Simulation summary

formula	space group	system	theory	remark	result	experiment
Sc3AlN4	I4/mmm	-0.5% biaxial strain in the (001) plane	PET-MAD-S 1.6 (machine-learned potential)	-	cell volume per atom 10.5 Å^3/atom	-
NaCl-type AgI	-	-	GFN1-xTB (tight binding)	-	me* 0.32 m_0	AgI (phase not stated): electron mass = 0.53 m_e (weighted average over directions)
B2 ScCd	-	-	DFT-r2SCAN	-	average DOS within approximately ±0.2 eV of the Fermi level 0.854 states/eV per atom; mean Fermi speed 4.105 10⁵ m/s; GH 38.42 GPa; Young's modulus (Voigt–Reuss–Hill average) 98.20 GPa; C11 97.72 GPa; C12 61.61 GPa	-
As1 I3	R-3, rhombohedral	+1% uniaxial strain along [1-100]	DFT (LDA)	-	me* 0.69 m_0	-
Ag1 Cd1	P4/mmm, tetragonal	-	PET-OMat-S (machine-learned potential)	doubtful: it relaxed to a cell whose proportions differ from the given one's by over 8%	GH 20.45 GPa; Young's modulus (Voigt–Reuss–Hill average) 55.71 GPa; C11 98.69 GPa; C12 48.73 GPa; C13 59.43 GPa; C33 76.75 GPa	-
Ba2 O6 Sn1 Ti1	Pmm2, orthorhombic	-	DFT-PBEsol	-	ΔEf -2.74 eV per atom	-
B2 TiOs	Pm-3m	-	DFT-PBEsol	-	cell volume per atom 14.3 Å^3/atom	volume = 14.61 Å³/atom (diffraction)
Co8 Ta3 Ti1	P3m1, trigonal	-	DFT (LDA)	-	average DOS within approximately ±0.4 eV of the Fermi level 1.383 states/eV per atom	-
La5 O9 Y1	R3, rhombohedral	+3.6% biaxial strain in the (0001) plane, other dimensions held	DFT-PBEsol	-	harmonic mean of the directional hole effective masses 2.165 m_0	-
ordered In₀.₅Ga₁.₅O₃	Cm, monoclinic	+3.6% biaxial strain in the (100) plane	DFT-PBE	doubtful	harmonic mean of the directional hole effective masses 0.602 m_0	-
Al1 Nb1 O6 Pb2	P4/mmm, tetragonal	-	SevenNet-l3i5 (machine-learned potential)	-	GH 90.69 GPa; Young's modulus (Voigt–Reuss–Hill average) 230.0 GPa; C11 297.4 GPa; C12 99.50 GPa; C13 109.6 GPa; C33 256.7 GPa	-
SrZrC2I2	Cm	-	PBE+D3(BJ)	-	a-axis lattice constant 7.242 angstrom; lattice constant b 3.857 angstrom; unit-cell edge length c 10.42 angstrom; mass per unit volume 5.218 g/cm3; average nearest-neighbor distance 2.274 angstrom; conventional-cell β 93.29 deg	-
ordered ZnSe₀.₅Te₀.₅	P3m1, trigonal	-1.5% biaxial strain in the (11-20) plane, other dimensions held	PET-MAD-S 1.6 (machine-learned potential)	-	wavenumber of the lowest-lying optical phonon at the Brillouin zone centre (negative if imaginary) 48.20 1/cm	-
Co1 Ni1 Ru2	P2/m, monoclinic	-	SevenNet-l3i5 (machine-learned potential)	-	ΔEf 0.19 eV per atom	-
ordered BaZr₀.₅Ti₀.₅O₃	P4/mmm, tetragonal	-3% uniaxial strain along [110]	PET-OMAD-S (machine-learned potential)	-	E(ε) − E(0) 11.05 meV/atom; σ_uniaxial (tensile > 0) -9.076 GPa	-
6H-SiC	P6₃mc, hexagonal	started as P63mc	GW (G0W0 from PBE)	-	calculated minimum direct energy gap 4.051 eV	SiC (3C, F-43m): smallest direct gap = 5.8 eV (X5v-X1c critical point transition, assigned with band calculation, reflectivity)